First-principles data

| compound | space group | case | theory | remark | result | measured |
|---|---|---|---|---|---|---|
| intermetallic Nb3V3Fe5Zn | R3m, No. 160 | - | DFT (PBE) | - | cell length a 4.847 Å; unit-cell parameter c 24.25 Å | - |
| SnGe3 | P3m1 | -1.2% uniaxial strain along [0001] | DFT (PBEsol) | - | strain energy E_s 1.483 meV per atom; uniaxial stress (tension positive) -1.388 GPa | - |
| Eu1 Ge1 N2 | P3m1, No. 156 | - | DFT (PBEsol) | - | formation enthalpy -0.5 eV/atom | - |
| disilicon dinitride oxide (Si2N2O) | Cmc21, No. 36 | under biaxial strain of -4.5% in the (010) plane, other dimensions fixed | DFT (PBEsol) | - | directional harmonic mean hole mass ⟨1/m_h*⟩⁻¹ 1.614 m₀; strain energy E_s 50.09 meV per atom; mean in-plane stress (negative in compression) -14.92 GPa | - |
| Cl3 In2 Mn2 N3 | P-6m2, No. 187 | - | RPBE | doubtful: it includes the strain energy of another functional's geometry | formation enthalpy -0.1 eV/atom | - |
| C1 Mg6 N1 Zn2 | P4/mmm, No. 123 | (100) biaxial strain, ε = -0.8% | r2SCAN meta-GGA | - | N(E) within ~0.2 eV of E_F 0.319 states/eV per atom | - |
| Mg1 S1 Se1 Zn1 | P3m1, No. 156 | - | DFT (PBE) | - | volume per atom 24 Å³ per atom | - |
| LiZnPO4 | I-4 | -2% uniaxial strain along [001] | DFT (PBEsol) | - | directional harmonic mean hole mass ⟨1/m_h*⟩⁻¹ 2.781 m₀; strain energy E_s 0.654 meV per atom; uniaxial stress (tension positive) -0.781 GPa | - |
| Ag1 Cr1 S1 Se1 | R3m, No. 160 | +0.5% axial strain in the [0001] direction | LDA+U | - | magnetic moment 0.8 Bohr magnetons per atom | - |
| cotunnite (PbCl2) | Pnma | +1.5% biaxial strain in the (001) plane | r2SCAN meta-GGA | - | maximum distance from Pb to its first-shell neighbors 3.158 Å; lattice strain Δd/d_0 of the (001) planes -1.292 % | - |
| MnP-type FeAs | Pnma | - | DFT (PBEsol) | doubtful | N(E) within ~0.2 eV of E_F 0.336 states/eV per atom | - |
| Ge1 Sb2 Se4 | - | freestanding sheet, +2% in-plane uniaxial strain perpendicular to the shortest lattice vector, other dimensions fixed | DFT-LDA | doubtful | work function Φ 5.0 eV | - |
| magnesium hafnium oxide MgHf2O5 | Cmcm, No. 63 | -2.4% axial strain in the [010] direction | DFT (PBEsol) | - | calculated minimum direct band gap 5.024 eV | - |
| InAlPSb | Pmm2 | +1.5% uniaxial strain along [100] | PET-OMat-S (machine-learned potential) | - | volume per atom 28 Å³ per atom | - |
| Li2PdI6 | I4/mmm | at 0.5 GPa | DFT (PBE) | doubtful | maximum distance from I to its first-shell neighbors 2.988 Å | - |
| indium gallium phosphide InGaP2 | Fdd2, No. 43 | - | GFN1-xTB (tight binding) | - | energy relative to the ordered Pmn21 structure -7.261 meV per atom | - |
| indium aluminum oxide InAl3O6 | R-3, No. 148 | - | r2SCAN meta-GGA | - | B_0 194 GPa | - |
| Hf2SSeTe2 | P3m1 | - | DFT (PBE) | doubtful: it includes the strain energy of another functional's geometry | formation enthalpy -1.1 eV/atom | - |
| Ge1 Pt4 Si1 | P-6m2, No. 187 | - | DFT (PBEsol) | - | calculated E_gap 0.0 eV | - |
| Br4 Cd2 F2 Zn1 | Immm, No. 71 | - | r2SCAN meta-GGA | - | volume per atom 28 Å³ per atom | - |
| rock-salt ZrN | Fm-3m | at 2.5 GPa | SevenNet-l3i5 (machine-learned potential) | without LO-TO splitting | highest phonon wavenumber at q = 0 (without LO–TO splitting) 466 1/cm | - |
| lead sulfide (PbS) | P63/mmc, No. 194 | NiAs-type input structure | r2SCAN+rVV10 | - | volume per atom 27 Å³ per atom | PbS (Fm-3m): volume 26.15 Å³/atom (diffraction) |
| stishovite (silica) | - | - | revPBE | doubtful: it includes the strain energy of another functional's geometry | energy relative to the P3221 phase 117.3 meV per atom | - |
| mercury indium iron oxide Hg4InFeO7 | P63/mmc, No. 194 | - | PBE+U | - | formation enthalpy -1.0 eV/atom | - |
| CsPbIBr2 | P4/mmm | - | DFT (PBE) | - | directional harmonic mean hole mass ⟨1/m_h*⟩⁻¹ 0.170 m₀ | - |
| intermetallic Fe3In2 | R-3m, No. 166 | - | r2SCAN meta-GGA | - | N(E) within ~0.2 eV of E_F 0.781 states/eV per atom; spin polarization near the Fermi level -55.91 %; highest spin moment of any atom 2.499 μ_B | - |
| ZrNI | R-3m | -1% biaxial strain in the (0001) plane | PBE+D3(BJ) | - | directional harmonic mean hole mass ⟨1/m_h*⟩⁻¹ 0.567 m₀; strain energy E_s 2.936 meV per atom; mean in-plane stress (negative in compression) -2.281 GPa | - |
| Br2 N2 Nb1 W1 | P-6m2, No. 187 | - | DFT (PBEsol) | - | formation enthalpy 0.0 eV/atom | - |
| alpha-molybdenum trioxide | - | shear strain of +1.8% between the [010] and [100] directions | DFT-LDA | - | calculated minimum direct band gap 2.204 eV | MoO3 (orthorhombic alpha-MoO3, Pnma): smallest direct gap 3.2 eV (nanostructure, diffuse reflectance spectroscopy) |
| hafnium tantalum niobium carbide HfTa2NbC4 | R3m, No. 160 | - | MACE-MPA-0 (machine-learned potential) | - | minimum optical phonon frequency ω_min at the Γ point (imaginary modes negative) 87.81 1/cm | - |
| zinc indium aluminum oxide Zn4InAlO7 | P63/mmc, No. 194 | - | DFT (PBE) | - | theoretical density 5.482 g/cc; mean distance to the closest neighbouring atom 1.981 Å; cell length a 3.292 Å; unit-cell parameter c 33.26 Å; mean Al-site bond distance (CN = 5) 1.900 Å | a = 3.277, c = 32.72 Å ((1,4)-type) |
| Ta5NbSb2 | P-4m2 | -1% biaxial strain in the (001) plane | r2SCAN meta-GGA | - | N(E) within ~0.2 eV of E_F 0.324 states/eV per atom; strain energy E_s 5.022 meV per atom; mean in-plane stress (negative in compression) -4.420 GPa | - |